In the lab, GeAs (C2/m) shows a band gap of 0.8 eV (monoclinic layered, single crystal, 77 K, scanning tunnelling spectroscopy). At the HSE06 level, monoclinic GeAs (C2/m) shows a calculated least direct gap of 0.73 eV.
At the HSE06 level, CuGeBO4 (I-4) shows a calculated least direct gap of 2.72 eV.
At the HSE06 level, GaCsSI₂ (P1̄) shows a calculated least direct gap of 4.01 eV.
According to r2SCAN, Nb₂LiKO₆ (R3) has a calculated least direct gap of 3.28 eV.
At the HSE06 level, TlBS2 (R-3m) shows a calculated least direct gap of 2.61 eV.
At the HSE06 level, K2OSeCl4 (P4mm) shows a calculated least direct gap of 3.95 eV.
As measured, BiSI (Pnma) has a smallest direct gap of 1.63 eV (room-temperature photoluminescence peak). At the r2SCAN+rVV10 level, BiSI (P4/nmm) shows a calculated least direct gap of 0.74 eV.
In experiments on CdO (Fm-3m), the smallest direct gap is 2.3 eV (rocksalt, optical band gap) and the density is 8.24 g/cm³ (halite structure, calculated from X-ray cell). According to HSE06, CdO (Fm3̄m) has a calculated least direct gap of 2.27 eV, a density of 8.18 g/cm³ and an energy above competing phases of -302 meV/atom.
At the HSE06 level, GaRhK₂H₆ (Fm3̄m) shows a calculated least direct gap of 1.13 eV.
According to HSE06, cubic Li₂S has a calculated least direct gap of 5.42 eV.
According to r2SCAN, Li2(BF4)F (P-1) has a calculated least direct gap of 8.32 eV.
According to HSE06, Ga₄Cu₃AsSe₆ (R3) has a calculated least direct gap of 1.36 eV.
According to HSE06, Cd₂AgLuTe₄ (I4̄2m) has a calculated least direct gap of 2.27 eV.
According to HSE06, CsHS₂O₇ (P1̄) has a calculated least direct gap of 7.49 eV.
Measurements on GaAs (sphalerite, F-43m) find a band gap of 1.43 eV (at Γ). At the HSE06 level, wurtzite GaAs shows a calculated least direct gap of 1.44 eV.
According to r2SCAN+rVV10, TlLaSnCl6 (P3) has a calculated least direct gap of 3.33 eV.
At the HSE06 level, BiK₂Rb (Fm3̄m) shows a calculated least direct gap of 0.83 eV.
Experiment gives K2PtI6 (P4/mnc) an optical gap of 1.36 eV (powder). According to HSE06, K2PtI6 (Fm-3m) has a calculated least direct gap of 0.99 eV.
According to HSE06, Na₃SbO₄ (P2/c) has a calculated least direct gap of 4.15 eV.
According to HSE06, K3CuMo2O8 (C2) has a calculated least direct gap of 3.50 eV.
According to HSE06, SnIn₃Lu₃Te₇ (R3) has a calculated least direct gap of 1.52 eV and a calculated band gap with spin-orbit coupling of 1.24 eV.
At the HSE06 level, AgRbTe (P4/nmm) shows a calculated least direct gap of 1.67 eV.
As measured, GaFeO3 (rhombohedral, R3c) has a band gap of 2.26 eV (film, nanostructure, UV-vis absorption). At the r2SCAN level, LiNbO3-type GaFeO₃ shows a calculated least direct gap of 1.82 eV.
At the HSE06 level, ZnMgCaP₂ (P3m1) shows a calculated least direct gap of 2.23 eV, a density of 3.13 g/cm³ and an energy above competing phases of 0 meV/atom.
At the HSE06 level, Y₂Po₃O₉ (C2) shows a calculated least direct gap of 3.31 eV.
In the lab, TiOF2 (cubic, Pm-3m) shows a density of 3.09 g/cm³ (X-ray diffraction). At the HSE06 level, TiOF₂ (Pm) shows a calculated least direct gap of 4.43 eV and a density of 3.03 g/cm³.
At the r2SCAN+rVV10 level, AgLu₃SiSe₇ (P6₃) shows a calculated least direct gap of 1.89 eV.
According to HSE06, GeN₂H₄ (P2₁) has a calculated least direct gap of 3.95 eV.
At the HSE06 level, HfY₂O₅ (Cmcm) shows a calculated least direct gap of 5.96 eV, a calculated band gap with spin-orbit coupling of 5.82 eV, a density of 5.87 g/cm³ and an energy above competing phases of 30 meV/atom.
Experiment gives SmSF (P4/nmm) a band gap of 2.53 eV (optical absorption edge). At the r2SCAN level, SmSF (P4/nmm) (remark: 4f levels left out) shows a calculated least direct gap of 1.65 eV.
According to HSE06, MoAsTe (R3̄m) has a calculated least direct gap of 1.20 eV.
Measurements on PbSb2S4 (zinkenite, F5_6 orthorhombic, Pnma) find a band gap of 1.13 eV (300 K, photoconductivity spectra). According to HSE06, PbSb₂S₄ (R3̄m) has a calculated least direct gap of 0.96 eV.